rhombohedral Ag2GaLa4Zn in R3m, R3m atomic arrangement with 75% mixed pairs by PBEsol => formation energy -0.3 eV atom⁻¹
hexagonal Mo2NbS8Zr in P-6m2 by LDA => computed E_gap 0.0 eV
MgSn2HgSe4 in Imma, Imma order with 62% unlike pairs by r²SCAN => ρ 6.521 g/cc, average distance from each atom to its closest neighbor 2.903 Å, lattice parameter along the a axis 8.242 Å, b 11.74 Å, cell parameter along the c axis 8.195 Å
C12H12Cl4N2Pd in P-1 by rev-vdW-DF2 => electron effective mass 1.01 m0
orthorhombic CdMgSeTe in Pmn2_1, fixed HgMgSeTe cell by LDA => computed E_gap 0.8 eV
D1a Ni4W, -1.5% equibiaxial strain in (110) by PBEsol => cell volume per atom 11 A^3/atom [measured: unstrained Ni4W (I4/m): volume = 11.67 Å³/atom (diffraction)]
eitelite C2MgNa2O6 by rSCAN => cell volume per atom 10 A^3/atom [measured: volume = 10.54 Å³/atom (diffraction)]
monoclinic CoCr2Se4 in C2/m, -1.5% equibiaxial strain in (001) by PBEsol => density of electronic states g(E) within roughly 0.2 eV on either side of the Fermi level 0.736 states/eV per atom, spin polarization near the Fermi level 0.19 %, largest single-site spin moment (m_max) 2.650 μ_B, average in-plane stress (σ_xx + σ_yy)/2 (tensile > 0) -1.047 GPa
tetragonal AuGaSrZn2 in I4mm by rSCAN => density of electronic states g(E) within roughly 0.2 eV on either side of the Fermi level 0.449 states/eV per atom
tetragonal Fe2Ni9Si in P4/mmm by PBEsol => bulk modulus K 228 GPa
trigonal BaHfO8Sb2 in P-3m1 by CHGNet 0.3.0 (machine-learned potential) => cell volume per atom 19 A^3/atom
NaSc2SbO6 in R3 by PBEsol => cell volume per atom 12 A^3/atom
corundum-type Mg4O9Ta2, -1.5% equibiaxial strain in (0001) by r²SCAN => strain energy 6.013 meV per atom, average in-plane stress (σ_xx + σ_yy)/2 (tensile > 0) -5.861 GPa
trigonal N2OTaY in P3_221 by PBEsol (remark: without LO-TO splitting) => highest phonon wavenumber at q = 0 (without LO–TO splitting) 917 cm^-1
monoclinic MnPd2 in C2/m by AM05 => magnetic moment 0.0 Bohr magnetons per atom
tetragonal Al8Cu4Zr in I4/mmm by PET-OMat-S (machine-learned potential) => cell volume per atom 15 A^3/atom
MgTe in F-43m by PET-OMat-S+D3(BJ) (machine-learned potential) => cell volume per atom 33 A^3/atom [measured: MgTe (P63mc): volume = 33.00 Å³/atom (diffraction)]
trigonal SeSnTe in P-3m1 by r2SCAN+D3(BJ) => formation energy -0.1 eV atom⁻¹
orthorhombic Cu4Ge4Y3 in Immm by r2SCAN+SOC (remark: doubtful: the average over energy may be far from the value at the Fermi level itself, and can even change the other way) => density of electronic states g(E) within roughly 0.4 eV on either side of the Fermi level 0.218 states/eV per atom
trigonal Cl6CuInTi in P312, -0.75% equibiaxial strain in (0001) by PET-OMAD-S (machine-learned potential) => strain energy 0.357 meV per atom, average in-plane stress (σ_xx + σ_yy)/2 (tensile > 0) -0.293 GPa
ZrTiSnS6 in R3, +2% biaxial strain in the (0001) plane, other dimensions held by rev-vdW-DF2 => strain energy 7.449 meV per atom, average in-plane stress (σ_xx + σ_yy)/2 (tensile > 0) 2.782 GPa
monoclinic C4Nb2WZr in C2/m by SOGGA11 => computed E_gap 0.0 eV
Co4InNi in P-6m2 by vdW-DF => density of electronic states g(E) within roughly 0.2 eV on either side of the Fermi level 0.933 states/eV per atom, spin polarization near the Fermi level -62.10 %, largest single-site spin moment (m_max) 1.713 μ_B
A15 AlMo3 in Pm-3n, uniaxially strained by -2% along [111] by PBEsol => density of electronic states g(E) within roughly 0.2 eV on either side of the Fermi level 0.425 states/eV per atom, strain energy 5.706 meV per atom, uniaxial normal stress (compression negative) -5.960 GPa